First-principles data

tetragonal GeSb₂Te₄ in I-4m2
functional: DFT-LDA
energy of formation: 0.0 eV/atom
lab value: GeSb2Te4 (phase not stated): formation enthalpy = -92 kJ/mol, or -0.136 eV/atom

trigonal Mg₃Cd₃S₅Se in P3m1
functional: PET-OMat-S (machine-learned potential)
remark: without LO-TO splitting
top optical phonon: 365 cm-1

ScGaAl2Sb4 in P4/mmm
functional: r2SCAN meta-GGA
density of states within about 0.2 eV of the Fermi level: 0.458 states/eV per atom
shear modulus (Hill average): 18.54 GPa
Young's modulus (Hill average): 50.59 GPa
elastic constant C11: 100.2 GPa
elastic constant C12: 69.10 GPa
elastic constant C13: 35.30 GPa

tetragonal NaLaMn₂O₆ in P4/mmm, ε_[110] = +1.6%, uniaxial
functional: MACE-MPA-0 (machine-learned potential)
remark: not the ground state
energy relative to the unstrained cell: 1.961 meV/atom
uniaxial stress, positive in tension: 3.391 GPa

orthorhombic ordered Sr₀.₂₅Ca₀.₇₅Si₂ in C222, ε_[010] = -1.2%, uniaxial
functional: PET-OMat-S (machine-learned potential)
energy relative to the unstrained cell: 1.478 meV/atom
uniaxial stress, positive in tension: -1.848 GPa

PtSe2, sheet, +1% uniaxial strain in its plane, at right angles to a shortest lattice vector, other dimensions held
functional: r2SCAN meta-GGA
calculated band gap: 1.6 eV

tetragonal ordered Ge₀.₅Si₂.₅N₄ in I-4, at 4 GPa
functional: GFN1-xTB (tight binding)
volume: 10 Å³/atom

rhombohedral KTaS₃ in R3m, at 8 GPa
functional: PET-OMAD-S (machine-learned potential)
remark: doubtful
volume: 21 Å³/atom

orthorhombic TiRu₃O₈ in Immm, (001) biaxial strain, ε = -0.8%
functional: DFT (PBE)
volume: 11 Å³/atom

W3Ni in Pm-3m
functional: DFT (PBE)
energy of formation: 0.2 eV/atom

trigonal HfSi₃C₄ in P3m1
functional: GFN1-xTB (tight binding)
remark: doubtful
hole mass (harmonic mean over directions): 3.560 m_e

orthorhombic AlNbO₄ in Cmmm
functional: DFT (PBE)
longest distance from Nb to its first shell of neighbours: 1.995 Å

hexagonal Hf₆AlSiC₄ in P-6m2
functional: PET-OMat-S (machine-learned potential)
bulk modulus: 168 GPa

monoclinic In₂GaAlN₄ in Pm
functional: rSCAN
calculated smallest direct gap: 1.068 eV

tetragonal TiVO₄ in I-4m2, +1% axial strain along [001] at fixed cross-section
functional: PBE+U
net moment: 0.2 μB/atom

trigonal Cu₂FeSSe₂ in P3m1, +2% axial strain along [11-20] at fixed cross-section
functional: DFT (PBEsol)
net moment: 0.3 μB/atom

2H-WSe₂ in P6₃/mmc, under biaxial strain of +3.6% in the (0001) plane, other dimensions fixed
functional: PBE+D3(BJ)
remark: without LO-TO splitting
top optical phonon: 294 cm-1
lab value: unstrained WSe2 (P63/mmc): highest zone-centre phonon = 310 cm⁻¹ (resonant Raman scattering)

Mo4IrPt2Ag in Pmm2, +1.5% biaxial strain in the (001) plane
functional: DFT (PBE)
density of states within about 0.2 eV of the Fermi level: 0.773 states/eV per atom
energy relative to the unstrained cell: 10.62 meV/atom
mean in-plane stress, positive in tension: 7.152 GPa

monoclinic Na₃Y₃Se₅S in Cm, at 1 GPa
functional: DFT (PBEsol)
static permittivity: 14

trigonal ordered NbS₁.₅Se₀.₅ in P3m1, under biaxial strain of +2% in the (0001) plane, other dimensions fixed
functional: PBE+D3(BJ)
density of states within about 0.2 eV of the Fermi level: 0.921 states/eV per atom
energy relative to the unstrained cell: 9.982 meV/atom
mean in-plane stress, positive in tension: 4.276 GPa

orthorhombic YAgSTe in Pmm2, under biaxial strain of +2% in the (001) plane, other dimensions fixed
functional: GLLB-SC
mean electron mass: 0.43 m_e

trigonal TiCrSe₂ in P-3m1, at the lattice parameters of TiMoSe₂
functional: DFT (PBE)
net moment: 0.7 μB/atom

tetragonal Na₃V₆N₁₁ in P4bm, at 5 GPa
functional: DFT (PBEsol)
volume: 13 Å³/atom

cubic SrBaRu₂O₆ in Fm-3m, at 4 GPa
functional: r2SCAN meta-GGA
calculated band gap: 0.0 eV

NiAs-type IrSn in P6₃/mmc, ε_[1-100] = +3%, uniaxial
functional: DFT (PBE)
lattice constant a: 4.108 Å
lattice constant c: 5.633 Å
density: 12.86 g/cm³
mean distance to the nearest neighbour: 2.731 Å
shortest distance from Sn to its first shell of neighbours: 2.731 Å
longest distance from Sn to its first shell of neighbours: 2.742 Å
lab value: unstrained IrSn (NiAs type, P63/mmc): a = 3.99 Å

orthorhombic Zr₂GeSiTe₈ in Pmmm
functional: MACE-MPA-0 (machine-learned potential)
volume: 31 Å³/atom

Li2NbSe2 in P-4m2
functional: r2SCAN meta-GGA
density of states within about 0.2 eV of the Fermi level: 0.972 states/eV per atom

orthorhombic AuAg₃ in Pmmn, ε_[010] = -1.2%, uniaxial
functional: DFT (PBEsol)
lattice constant a: 2.849 Å
lattice constant b: 9.318 Å
lattice constant c: 5.019 Å
density: 12.98 g/cm³
mean distance to the nearest neighbour: 2.849 Å
shortest distance from Ag to its first shell of neighbours: 2.849 Å

rhombohedral ordered ZnS₀.₅Se₀.₅ in R3m, ε_[0001] = -0.8%, uniaxial
functional: HSE06@PBE
calculated band gap: 2.6 eV

monoclinic In₃GaP₂As₂ in Cm
functional: DFT (PBE)
shortest distance from As to its first shell of neighbours: 2.519 Å
longest distance from As to its first shell of neighbours: 2.665 Å

NiAuSn6Bi2 in C2, -1.5% biaxial strain in the (010) plane
functional: DFT (PBEsol)
longest distance from Ni to its first shell of neighbours: 2.762 Å
strain normal to the (010) plane: 1.439 %

tetragonal ScGaN₂O₈ in P-4
functional: r2SCAN meta-GGA
volume: 12 Å³/atom